Computed values

- cobalt palladium platinum sulfide CoPd$_2$PtS$_6$ in R$\bar{3}$: MACE-MPA-0 (machine-learned potential) bulk modulus B$_0$ 80 GPa
- ordered In$_{0.6}$Al$_{0.4}$Sb$_{0.6}$P$_{0.4}$ in C2/m: PET-MAD-S 1.6 (machine-learned potential) bulk modulus B$_0$ 63 GPa
- MnGe in Pm-3m, on the lattice of MnSi: PET-OMat-S (machine-learned potential) bulk modulus B$_0$ 281 GPa; vs measured: MnGe (cubic B20, P213): bulk modulus 106 GPa (powder, neutron diffraction under pressure)
- Y-Co compound YCo in Cmcm: DFT-r2SCAN bulk modulus B$_0$ 77 GPa
- 1T-titanium(IV) selenide, 0.5 GPa: HSE06+D3(BJ) bulk modulus B$_0$ 50 GPa
- ReWS$_3$Se in P3m1: r2SCAN+D3(BJ) bulk modulus B$_0$ 55 GPa
- hafnium platinum oxide HfPtO$_4$ in I4$_1$md: DFT-PBEsol bulk modulus B$_0$ 240 GPa
- Ti-Mo compound TiMo$_3$ in Fm$\bar{3}$m, 5 GPa: DFT-r2SCAN bulk modulus B$_0$ 250 GPa
- Mn-Ni-Sn compound MnNiSn in Cmcm: DFT-PBEsol bulk modulus B$_0$ 132 GPa
- ordered SnS$_{0.25}$Se$_{0.25}$Te$_{0.5}$ in C2/m: SevenNet-0 (machine-learned potential) bulk modulus B$_0$ 39 GPa
- vanadium ruthenium nickel silicide VRuNiSi$_3$ in Pmm2: MACE-MPA-0 (machine-learned potential) bulk modulus B$_0$ 149 GPa
- CeRuSbO in P4/nmm: MACE-MPA-0 (machine-learned potential) bulk modulus B$_0$ 100 GPa
- ordered Mg$_{0.5}$Cd$_{0.5}$MnTe$_2$ in R3m: DFT-r2SCAN (remark: not the ground state) bulk modulus B$_0$ 40 GPa
- Co-Pd-Ni compound CoPdNi$_5$ in Imm2: PET-OMat-S (machine-learned potential) bulk modulus B$_0$ 185 GPa
- Mn-Fe-Co-Ni compound MnFe$_3$Co$_2$Ni$_2$ in Amm2: MEAM (force field) bulk modulus B$_0$ 190 GPa
- ordered In$_{0.5}$Al$_{1.5}$S$_{0.5}$Te$_{2.5}$ in Cm: r2SCAN+rVV10 bulk modulus B$_0$ 23 GPa